{"compound": "Pb5Si3", "space_group": "P3m1", "system": "at 2 GPa", "method": "DFT (PBEsol)", "electronic DOS in a window of about ±0.2 eV centered on the Fermi energy [states/eV per atom]": 0.466}
{"compound": "VCrSi₂", "space_group": "P2₁", "method": "DFT-LDA", "electronic DOS in a window of about ±0.2 eV centered on the Fermi energy [states/eV per atom]": 0.760}
{"compound": "1T-PtSe₂", "space_group": "P3̄m1", "method": "LDA (VWN)", "electronic DOS in a window of about ±0.2 eV centered on the Fermi energy [states/eV per atom]": 0.258, "average Fermi velocity [10⁵ m/s]": 4.660}
{"compound": "Nb2WMo2", "space_group": "I4/mmm", "system": "-1.5% uniaxial strain along [100]", "method": "DFT (PBEsol)", "electronic DOS in a window of about ±0.2 eV centered on the Fermi energy [states/eV per atom]": 0.536}
{"compound": "TaMoSe₂Te₂", "space_group": "P6̄m2", "system": "under biaxial strain of +3.6% in the (0001) plane", "method": "vdW-DF-cx", "electronic DOS in a window of about ±0.2 eV centered on the Fermi energy [states/eV per atom]": 0.602}
{"compound": "Au₃Ag₂Cu₂Al₂", "space_group": "P3m1", "system": "at 4.5 GPa", "method": "DFT-LDA", "electronic DOS in a window of about ±0.2 eV centered on the Fermi energy [states/eV per atom]": 0.269}
{"compound": "HfSc3N4", "space_group": "Pm-3m", "system": "-1.5% uniaxial strain along [001]", "method": "WC", "electronic DOS in a window of about ±0.2 eV centered on the Fermi energy [states/eV per atom]": 0.148}
{"compound": "Ba₂MnFeO₆", "space_group": "P4/mmm", "method": "DFT (r2SCAN)", "electronic DOS in a window of about ±0.2 eV centered on the Fermi energy [states/eV per atom]": 0.104, "spin polarization near the Fermi level [%]": 82.06, "largest local magnetic moment (spin contribution) [μB]": 3.155}
{"compound": "MnMoH", "space_group": "P3m1", "method": "DFT-LDA", "electronic DOS in a window of about ±0.2 eV centered on the Fermi energy [states/eV per atom]": 0.712, "average Fermi velocity [10⁵ m/s]": 2.988}
{"compound": "TiWRu2", "space_group": "P4/mmm", "system": "on the lattice of TiNbRu2", "method": "DFT (PBEsol)", "electronic DOS in a window of about ±0.2 eV centered on the Fermi energy [states/eV per atom]": 0.915, "average Fermi velocity [10⁵ m/s]": 3.271}
{"compound": "MnSiSb₂", "space_group": "P3m1", "system": "under biaxial strain of -1.5% in the (0001) plane", "method": "DFT (PBE)", "electronic DOS in a window of about ±0.2 eV centered on the Fermi energy [states/eV per atom]": 0.491, "average Fermi velocity [10⁵ m/s]": 3.995, "spin polarization near the Fermi level [%]": -43.73, "largest local magnetic moment (spin contribution) [μB]": 3.210}
{"compound": "SnGeSi₂P₄", "space_group": "I4̄", "method": "DFT (PBE)", "electronic DOS in a window of about ±0.2 eV centered on the Fermi energy [states/eV per atom]": 0.252}
{"compound": "Ni₂InSn", "space_group": "P4mm", "system": "at 4 GPa", "method": "DFT (r2SCAN)", "electronic DOS in a window of about ±0.2 eV centered on the Fermi energy [states/eV per atom]": 0.377, "average Fermi velocity [10⁵ m/s]": 6.057}
{"compound": "KVTe₂", "space_group": "R3m", "method": "vdW-DF2", "electronic DOS in a window of about ±0.2 eV centered on the Fermi energy [states/eV per atom]": 0.945, "average Fermi velocity [10⁵ m/s]": 1.231, "spin polarization near the Fermi level [%]": 96.31, "largest local magnetic moment (spin contribution) [μB]": 2.345}
{"compound": "Ge₂SbGaTe₅", "space_group": "P3m1", "system": "under biaxial strain of -0.75% in the (0001) plane", "method": "LDA+SOC", "electronic DOS in a window of about ±0.2 eV centered on the Fermi energy [states/eV per atom]": 0.350}
{"compound": "Ti₂HfCN₂", "space_group": "Imm2", "system": "+0.5% strain applied along the [100] axis", "method": "DFT (r2SCAN)", "electronic DOS in a window of about ±0.2 eV centered on the Fermi energy [states/eV per atom]": 0.353}
{"compound": "CoPd3GeSi3", "space_group": "Pm", "system": "at 8 GPa", "method": "optB86b-vdW", "electronic DOS in a window of about ±0.2 eV centered on the Fermi energy [states/eV per atom]": 0.278}
{"compound": "post-perovskite CaIrO₃", "system": "under biaxial strain of +1.6% in the (001) plane", "method": "DFT (r2SCAN)", "electronic DOS in a window of about ±0.2 eV centered on the Fermi energy [states/eV per atom]": 0.289, "spin polarization near the Fermi level [%]": -67.36, "largest local magnetic moment (spin contribution) [μB]": 0.616}
{"compound": "rock-salt SiC", "method": "DFT (PBE)", "electronic DOS in a window of about ±0.2 eV centered on the Fermi energy [states/eV per atom]": 0.151, "average Fermi velocity [10⁵ m/s]": 5.057, "Hill shear modulus [GPa]": 197.3, "aggregate Young's modulus Y (VRH) [GPa]": 466.6, "C11 [GPa]": 386.9, "C12 [GPa]": 174.1, "lab value": "SiC (phase not stated): shear modulus 186 GPa, Young's modulus 410 GPa (ceramic, sintered)"}
{"compound": "TaWSe₄", "space_group": "P6̄m2", "method": "DFT-LDA", "electronic DOS in a window of about ±0.2 eV centered on the Fermi energy [states/eV per atom]": 0.426}
{"compound": "WMoIrCoCu₄", "space_group": "Amm2", "system": "under biaxial strain of -0.5% in the (001) plane", "method": "DFT (r2SCAN)", "electronic DOS in a window of about ±0.2 eV centered on the Fermi energy [states/eV per atom]": 0.890, "energy relative to the unstrained structure [meV atom⁻¹]": 0.669, "average in-plane normal stress (+ tensile, − compressive) [GPa]": -1.459}
{"compound": "TaRu₃", "space_group": "Pm3̄m", "system": "+0.5% strain applied along the [110] axis", "method": "LDA (VWN)", "electronic DOS in a window of about ±0.2 eV centered on the Fermi energy [states/eV per atom]": 1.132, "average Fermi velocity [10⁵ m/s]": 4.772}
{"compound": "Mn₃HgSTe₃", "space_group": "P3m1", "method": "DFT-LDA", "remark": "doubtful", "electronic DOS in a window of about ±0.2 eV centered on the Fermi energy [states/eV per atom]": 0.454}
{"compound": "Ca2CoAg", "space_group": "P4/mmm", "method": "DFT (PBEsol)", "electronic DOS in a window of about ±0.2 eV centered on the Fermi energy [states/eV per atom]": 0.987, "average Fermi velocity [10⁵ m/s]": 2.590, "spin polarization near the Fermi level [%]": -62.89, "largest local magnetic moment (spin contribution) [μB]": 0.950}
{"compound": "AgLiMnS₂", "space_group": "I4̄m2", "system": "at the lattice parameters of AgLiZnS₂", "method": "DFT (PBEsol)", "electronic DOS in a window of about ±0.2 eV centered on the Fermi energy [states/eV per atom]": 0.327, "spin polarization near the Fermi level [%]": 22.89, "largest local magnetic moment (spin contribution) [μB]": 3.882}
{"compound": "MnCoGe", "space_group": "P6₃/mmc", "method": "DFT-LDA", "electronic DOS in a window of about ±0.2 eV centered on the Fermi energy [states/eV per atom]": 0.857, "spin polarization near the Fermi level [%]": -16.01, "largest local magnetic moment (spin contribution) [μB]": 2.229, "lab value": "ordered moment 2.4 μB (hexagonal Ni2In-type, for Mn, NMR)"}
{"compound": "WRuAgAl", "space_group": "F4̄3m", "system": "at the lattice parameters of TaRuAgAl", "method": "r2SCAN+rVV10", "remark": "doubtful", "electronic DOS in a window of about ±0.2 eV centered on the Fermi energy [states/eV per atom]": 0.277}
{"compound": "fluorite-type AuAl₂", "system": "+1.6% strain applied along the [001] axis", "method": "DFT (PBEsol)", "electronic DOS in a window of about ±0.2 eV centered on the Fermi energy [states/eV per atom]": 0.302, "average Fermi velocity [10⁵ m/s]": 10.96, "energy relative to the unstrained structure [meV atom⁻¹]": 0.981, "uniaxial tensile stress (negative in compression) [GPa]": 1.128}
{"compound": "SnSi", "space_group": "Pmma", "method": "TPSS", "electronic DOS in a window of about ±0.2 eV centered on the Fermi energy [states/eV per atom]": 0.131}
{"compound": "fluorite-type PtAl₂", "space_group": "Fm3̄m", "system": "under biaxial strain of -1% in the (001) plane", "method": "DFT-LDA", "electronic DOS in a window of about ±0.2 eV centered on the Fermi energy [states/eV per atom]": 0.392, "average Fermi velocity [10⁵ m/s]": 9.841}
{"compound": "cubic perovskite SrNbO3", "space_group": "Pm-3m", "system": "-0.75% biaxial strain in the (001) plane", "method": "DFT (PBEsol)", "electronic DOS in a window of about ±0.2 eV centered on the Fermi energy [states/eV per atom]": 0.232, "energy relative to the unstrained structure [meV atom⁻¹]": 1.891, "average in-plane normal stress (+ tensile, − compressive) [GPa]": -3.167}
{"compound": "Mo2RhNiAl4", "space_group": "R-3m", "method": "WC", "electronic DOS in a window of about ±0.2 eV centered on the Fermi energy [states/eV per atom]": 1.116}